When hexagonal Sc$_{2}$O$_{3}$ (P6/mmm) is calculated with PBE, the density is 3.048 g/cm³, the mean distance to the nearest neighbour is 2.134 Å, the lattice constant a is 5.544 Å, the lattice constant c is 2.822 Å and the mean distance from the Sc site to its 6 nearest neighbours is 2.134 Å. When Sc2O3 (Ia-3) is measured, the density is 3.864 g/cm³ (powder, given as specific gravity).
When tetragonal Sn$_{2}$LaKO$_{6}$ (P4/mmm) (-1% (110) biaxial strain) is calculated with r2SCAN+rVV10, the energy relative to the unstrained cell is 2.862 meV/atom and the mean in-plane stress, positive in tension is -3.507 GPa.
When SnGeTi4O12 (C2) is calculated with vdW-DF-cx, the formation energy is -2.56 eV per atom.
When monoclinic V$_{2}$ScLiO$_{7}$ (C2) is calculated with PBE+U, the formation energy is -2.78 eV per atom.
We ran GLLB-SC on orthorhombic GeS (-2.4% (100) biaxial strain) and found that its electron effective mass is 0.26 electron masses.
We ran PBEsol+D3(BJ) on orthorhombic Rb$_{2}$Se$_{5}$ (P2$_{1}$2$_{1}$2$_{1}$) (remark: doubtful: the k-points may have missed a band edge, or a crossing of bands) and found that its electron effective mass is 1.02 electron masses.
When orthorhombic ordered Hf$_{0.75}$Ti$_{0.25}$S$_{2}$ (Pmm2) is calculated with PBE, the bulk modulus is 15 GPa.
When Mn$_{2}$Nb Laves phase (ε_[11-20] = -1.5%, uniaxial) is calculated with PBE, the density of states within about 0.4 eV of the Fermi level is 1.460 states/eV per atom, the spin polarisation near the Fermi level is 0.42 %, the largest spin moment on one atom is 0.532 μB, the energy relative to the unstrained cell is 1.873 meV/atom and the uniaxial stress, positive in tension is -3.092 GPa.
When orthorhombic Sn$_{4}$Cu (Ccce) (+3% (010) biaxial strain) is calculated with PBE, the lattice constant a is 6.602 Å, the lattice constant b is 11.57 Å, the lattice constant c is 6.588 Å, the density is 7.103 g/cm³, the mean distance to the nearest neighbour is 2.816 Å and the shortest distance from Sn to its first shell of neighbours is 2.816 Å.
When monoclinic V$_{2}$NiO$_{3}$F$_{6}$ (Cc) is calculated with r2SCAN, the largest spin moment on one atom is 1.750 μB.
We ran PET-OMAD-S (machine-learned potential) on monoclinic HfMg$_{4}$SiO$_{8}$ (C2/m) (ε_[010] = -2%, uniaxial) and found that its energy relative to the unstrained cell is 2.208 meV/atom and its uniaxial stress, positive in tension is -3.368 GPa.
When Zr3Mo2N5 (R-3m) (-0.5% biaxial strain in the (0001) plane) is calculated with PBEsol, the strain normal to the (0001) plane is 0.523 %.
When HfTiN2 (C2/m) (+1.5% biaxial strain in the (100) plane) is calculated with MACE-MPA-0 (machine-learned potential), the energy relative to the unstrained cell is 6.300 meV/atom and the mean in-plane stress, positive in tension is 6.251 GPa.
We ran MACE-MPA-0 (machine-learned potential) on tetragonal AlAsO$_{4}$ (I-4) and found that its lowest optical phonon at the zone centre (negative if imaginary) is 122.3 cm⁻¹.
We ran RPBE on a sheet of HfSeS and found that its ionization energy is 5.83 eV.
When rhombohedral HfMg$_{2}$GeO$_{6}$ (R3) is calculated with PBE, the bulk modulus is 155 GPa.
We ran PBE on cubic AlFe$_{2}$W (Fm-3m) (remark: not the ground state) and found that its volume is 12.6 Å³ per atom.
We ran PBE on tetragonal ordered Zr$_{1.5}$Ti$_{1.5}$InC (P-4m2) (+2.25% (001) biaxial strain) and found that its strain normal to the (001) plane is -1.123 %.
We ran PBE on alpha-quartz SiO$_{2}$ and found that its computed band gap is 5.84 eV. In experiments on it, the optical gap is 9.65 eV (low-loss EELS onset).
We ran rev-vdW-DF2 on GaInBN3 (P3m1) and found that its volume is 12.2 Å³ per atom.
We ran WC on orthorhombic Cu$_{3}$Co (Cmme) and found that its magnetic moment is 0.41 μB per atom.
When hexagonal ReWSe$_{4}$ (P-6m2) (pressurized to 1 GPa) is calculated with r2SCAN+rVV10, the density of states within about 0.2 eV of the Fermi level is 0.375 states/eV per atom, the spin polarisation near the Fermi level is 57.23 % and the largest spin moment on one atom is 0.792 μB.
We ran EAM (force field) on trigonal AgNiCo$_{10}$ (P3m1) (remark: without LO-TO splitting) and found that its highest zone-center phonon is 317 cm⁻¹.
We ran WC on CoPd (P4/mmm) and found that its density of states within about 0.2 eV of the Fermi level is 1.214 states/eV per atom, its spin polarisation near the Fermi level is -76.30 % and its largest spin moment on one atom is 1.906 μB. In experiments on CoPd (phase not stated), the ordered moment is 2 μB (for Co, neutron diffraction).
We ran rev-vdW-DF2 on monoclinic MnCl$_{2}$ (C2/m) (+1.2% (001) biaxial strain) and found that its longest distance from Cl to its first shell of neighbours is 2.539 Å and its strain normal to the (001) plane is -0.930 %.
When trigonal TiSiC$_{2}$ (P3m1) (+3% (0001) biaxial strain) is calculated with r2SCAN, the hole mass (harmonic mean over directions) is 1.718 m_e, the energy relative to the unstrained cell is 23.55 meV/atom and the mean in-plane stress, positive in tension is 10.66 GPa.
We ran PBE on a sheet of Zn2SnBr6 and found that its formation energy is -0.88 eV per atom.
We ran HSE06 on tetragonal ordered KAgSe$_{0.5}$Te$_{0.5}$ (P4mm) ((001) in-plane biaxial strain of +2%, no out-of-plane cell relaxation) and found that its computed band gap is 1.22 eV.
We ran MACE-MPA-0 (machine-learned potential) on tetragonal NbSnSr$_{2}$O$_{6}$ (P4/mmm) and found that its formation energy is -2.61 eV per atom.
When cubic SnCuNi$_{2}$ (F-43m) is calculated with SCAN, the volume is 12.9 Å³ per atom. Experimentally, SnCuNi2 (Fm-3m) has a volume of 13.05 Å³/atom (diffraction).
We ran PBE on an atomically thin sheet of ordered W$_{0.5}$Mo$_{0.5}$S$_{2}$ (+3% in-plane uniaxial strain perpendicular to the shortest lattice vector, other dimensions fixed) and found that its electron affinity is 4.23 eV.
We ran PET-MAD-S 1.6 (machine-learned potential) on tetragonal MgO (P4$_{2}$/mnm) and found that its elastic constant C44 is 46.46 GPa.